DFT results

Compound, Symmetry, System, Theory, Remark, Volume [Å³ per atom], measured
rock-salt NaH, -, -, AM05, -, 14, volume = 14.53 Å³/atom (diffraction)
Pd-Pb compound Pd7Pb, Fm-3m, -, GFN1-xTB (tight binding), -, 16, -
chalcopyrite CdSiAs2, I-42d, -, GGA-PBEsol, -, 24, -
yttrium scandium indium arsenide YSc2InAs, P4/mmm, -, mBEEF, -, 27, -
Ca-Ag-Bi compound CaAgBi, P-6m2, -, r²SCAN, -, 28, -
strontium niobium oxide SrNb2O6, P-31m, -, BLYP, -, 15, SrNb2O6 (P21/c): volume = 13.18 Å³/atom (diffraction)
SiP, R-3m, -, r2SCAN+D3(BJ), -, 20, "SiP (Cmc21): volume = 20.64 Å³/atom (293 K, diffraction)"
MgHg2Hf3Ti3Ag3, Cmm2, [010] axis strained uniaxially by +1%, PET-OMat-S (machine-learned potential), -, 20, -
Ca-Mg-Ir compound CaMg2Ir, Cmcm, biaxially strained by -1% in the (001) plane, PET-OMAD-S (machine-learned potential), -, 21, -
C6F8O4, P-1, [100] axis strained uniaxially by +1.5%, r2SCAN+D3(BJ), -, 12, -
Ta2Re2S7Te, P3m1, -, rev-vdW-DF2, -, 19, -
mercury sulfide HgS, Pnma, -, PET-OMAD-S+D3(BJ) (machine-learned potential), doubtful: it relaxed to a cell whose proportions differ from the given one's by over 8%, 22, HgS (F-43m): volume = 25.05 Å³/atom (diffraction)
Zr4NbC3N2, R-3m, -, GGA-PBEsol, -, 12, -
W2SnS6, P3m1, -2% biaxial strain in the (0001) plane, rev-vdW-DF2, -, 19, -
Mg2SeS, P-4m2, -2% uniaxial strain along [100], r²SCAN, -, 24, -
cesium lead bromide CsPbBr3, Cmcm, [100] axis strained uniaxially by +2%, r²SCAN, -, 39, unstrained CsPbBr3 (Pnma): volume = 39.83 Å³/atom (diffraction)